Computed values

compound, space group, system, theory, remark, result, observed
SrPbFeBiO6, F-43m, -, PBEsol, not the ground state, volume per atom 13.4 Å^3/atom, -
Y2ZnPd3, R-3m, -, HISS, -, volume per atom 18.8 Å^3/atom, -
Fr2Li3Br5, C2/m, -, r2SCAN, -, volume per atom 32.6 Å^3/atom, -
Mg2CdZn2Se5, I-4m2, -, PBEsol, -, effective mass of electrons 0.12 m_e, -
CsCa4P2As, P4/mmm, -, HSE06, -, "computed direct gap E_g,dir 1.505 eV", -
Ga5BP6, Pmm2, -, r2SCAN, -, formation energy -0.43 eV atom⁻¹, -
RbCO3, R-3c, -1.2% biaxial strain in the (11-20) plane, PBEsol, "doubtful: the average over energy may be far from the value at the Fermi level itself, and can even change the other way", "near-Fermi-level density of states (DOS, window half-width ≈ 0.2 eV) 1.098 states/eV per atom", -
MgCaZn3O5, Imm2, -, r2SCAN, -, computed band-gap energy 1.90 eV, -
MgHg6Te7, R3m, uniaxial strain ∥ [0001]: +1.6%, PBEsol, -, lowest ω_opt(Γ) (< 0 if imaginary) 13.04 cm-1, -
Hf4Au4InGa3, P-43m, at 1 GPa, PBEsol, -, lowest ω_opt(Γ) (< 0 if imaginary) 81.31 cm-1, -
NaLiIn2Te4, I-4, "[001], [100] shear strain component = +3%", r2SCAN, without LO-TO splitting, top zone-centre optical mode 266 cm-1, -
InPbCrF6, P3, -, rVV10, doubtful, hole effective mass (harmonic mean over directions) 3.347 m_e, -
Rh2ZnAl, Fm-3m, -, HISS, without LO-TO splitting, top zone-centre optical mode 306 cm-1, -
BaCuO4, P-1, -, PBEsol, doubtful, one-third of the trace of the high-frequency dielectric tensor 7.134; n_∞ (orientational average) 2.671, -
Zn5S4Te, P3m1, -3% uniaxial strain along [1-100], r2SCAN, -, volume per atom 21.0 Å^3/atom, -
Sc2Se2Te, R3m, -, rVV10, -, formation energy -1.47 eV atom⁻¹, -
Al5P2Sb3, Imm2, -, PBEsol, -, volume per atom 25.3 Å^3/atom, -
SnSiGe2, Pm, "+2% uniaxial strain along [010], other dimensions held", PBEsol+SOC, -, computed band-gap energy 0.00 eV, -
SrMn2Sb2, P-3m1, -, r²SCAN+SOC, not the ground state, "near-Fermi-level density of states (DOS, window half-width ≈ 0.2 eV) 0.543 states/eV per atom; largest on-site spin moment 4.044 μ_B; largest orbital moment magnitude on any atom 0.022 μ_B", -
Ge2SSeTe2, Imm2, -, LDA, -, "near-Fermi-level density of states (DOS, window half-width ≈ 0.2 eV) 0.540 states/eV per atom", -
Zr2PtAl3, Cmmm, -, r2SCAN, without LO-TO splitting, top zone-centre optical mode 320 cm-1, -
RbLiBr2, Immm, under 4.5 GPa pressure, r2SCAN, -, volume per atom 26.5 Å^3/atom, RbLiBr2 (Cmcm) at ambient pressure: volume 31.56 Å³/atom (diffraction)
InGa2P3, I-4m2, -1.2% biaxial strain in the (001) plane, r2SCAN, -, ΔE vs. the undeformed cell 2.703 meV atom⁻¹; half-trace of the in-plane stress tensor (compression negative) -1.594 GPa, -
mercury oxide (HgO), P3221, "+4.5% equibiaxial strain in (11-20), other strain components zero", BLYP+D3, -, lowest ω_opt(Γ) (< 0 if imaginary) 43.84 cm-1, -
BaCaSn3O8, Cm, -, MGGAC, -, effective mass of electrons 0.38 m_e, -
niobium subnitride (Nb2N), P42/mnm, -, PET-OMAD-S (machine-learned potential), -, volume per atom 13.4 Å^3/atom, -
Zn7SeTe6, R3m, -, r2SCAN, -, effective mass of electrons 0.16 m_e, -
Mg3ZnSeTe3, Cm, -, MACE-MPA-0 (machine-learned potential), -, bulk modulus K 40 GPa, -
V4InZnC2, P-6m2, -, PBEsol, -, "near-Fermi-level density of states (DOS, window half-width ≈ 0.2 eV) 0.481 states/eV per atom; shear modulus (VRH average) 119.7 GPa; polycrystalline Young's modulus (Hill) 291.6 GPa; single-crystal elastic constant C11 350.5 GPa; single-crystal elastic constant C12 84.57 GPa; single-crystal elastic constant C13 98.85 GPa", -
CuAu2In, P4/mmm, -, PET-OMAD-S (machine-learned potential), without LO-TO splitting, top zone-centre optical mode 161 cm-1, -
IrPtAl2, Fm-3m, -, r2SCAN, -, volume per atom 14.0 Å^3/atom, -
SrEuIr4Ge4, Cmmm, -, PBEsol, -, mass density 11.85 g/cm³; average nearest-neighbor distance 2.608 Å; a-axis lattice constant 5.882 Å; unit-cell parameter b 10.52 Å; c-axis length 5.883 Å; average nearest-neighbor distance around Eu (CN = 16) 3.289 Å, -